Compound & Symmetry & Case & Method & Remark & Calculated min. direct gap [eV] & observed \\
\hline
ordered In0.6Ga0.4P0.4As0.6 & R3m & at 1 GPa & r²SCAN & - & 0.392 & - \\
cubic KCdF3 & Pm-3m & - & PBE0@PBE & - & 7.847 & - \\
HfSn3Se8 & P-3m1 & -3.6% biaxial strain in the (0001) plane, other dimensions held & PBE+D3(BJ) & doubtful: the gap is so narrow that the bands may be crossed or inverted & 0.329 & - \\
Bi3 Ge1 In1 Te7 & P3m1 & - & HSE06@PBE & - & 0.844 & - \\
Pb2SiN2Cl2 & C2/m & at 2 GPa & HSE & - & 3.357 & - \\
Mg3CdO4 & Pm-3m & -2% biaxial strain in the (001) plane & DFT-LDA & - & 3.189 & - \\
Ge1 Mg1 Te3 & Pm & +1.2% biaxial strain in the (001) plane & PBE0 & - & 1.639 & - \\
SnSi7C8 & P3m1 & -1.5% uniaxial strain along [11-20] & HSE06@PBE & - & 3.113 & - \\
Ga8Te2Se3S3 & P3m1 & - & PBE+D4 & doubtful: the gap is so narrow that the bands may be crossed or inverted & 0.105 & - \\
As1 Fe2 I1 Zr2 & R3m & at 5 GPa & GW (G₀W₀@PBE) & - & 0.514 & - \\
GaAl3O6 & R3 & - & DFT-LDA & - & 4.854 & GaAl3O6 (alloy, R-3c): band gap = 7.88 eV (film, XPS energy-loss onset) \\
silver cobalt oxide (AgCoO2) & R-3m & +4.5% shear strain between [0001] and [11-20] & GGA-PBEsol & - & 0.415 & - \\